First-principles data

Within MACE-MPA-0 (machine-learned potential), NiAgCo<sub>3</sub> in Cm is found to have an enthalpy of formation of 0.22 eV per atom.
Within WC, Ta<sub>4</sub>C<sub>3</sub>P in R-3m (remark: doubtful: it includes the strain energy of another functional's geometry) is found to have an enthalpy of formation of -0.70 eV per atom.
Ni<sub>2</sub>CuIn in Fm-3m was studied in DFT (LDA) (remark: doubtful: it includes the strain energy of another functional's geometry), where its enthalpy of formation equals -0.06 eV per atom.
HfRh<sub>6</sub>Ga in P4/mmm was studied in DFT (PBEsol), where its enthalpy of formation equals -0.52 eV per atom.
Within hybrid DFT (HSE06), CsMg<sub>4</sub>SbBi<sub>2</sub> in P4/mmm is found to have an enthalpy of formation of -0.52 eV per atom.
Within r2SCAN+SOC, Pd<sub>4</sub>Ag<sub>2</sub>AlZn in P4/mmm is found to have an enthalpy of formation of -0.51 eV per atom.
In the lab, LaSb (Fm-3m) shows a formation enthalpy of -261.1 kJ/mol (300 K, direct-reaction isoperibol calorimetry). LaSb (lanthanum monoantimonide) in P4/mmm was studied in OFR2, where its enthalpy of formation equals -1.14 eV per atom.
Hg3TeSe2 in Cmc21 was studied in PBEsol+D3 (remark: doubtful: it includes the strain energy of another functional's geometry), where its enthalpy of formation equals -0.13 eV per atom.
As measured, InSb (F-43m) has a formation enthalpy of -7.44 kcal/mol (298 K). InSb (indium monoantimonide) in Pmna was studied in DFT (r2SCAN), where its enthalpy of formation equals 0.09 eV per atom.
Within DFT (LDA), HfZr<sub>2</sub>N in Cmmm (remark: doubtful: it includes the strain energy of another functional's geometry) is found to have an enthalpy of formation of -1.12 eV per atom.
Measurements on GaSe (phase not stated) find a formation enthalpy of -38 kcal/mol (298 K). Within DFT (r2SCAN), GaSe (gallium monoselenide) in F-43m is found to have an enthalpy of formation of -0.20 eV per atom.
Within SevenNet-l3i5 (machine-learned potential), FeRu<sub>4</sub>In<sub>5</sub> in P4/mmm is found to have an enthalpy of formation of 0.12 eV per atom.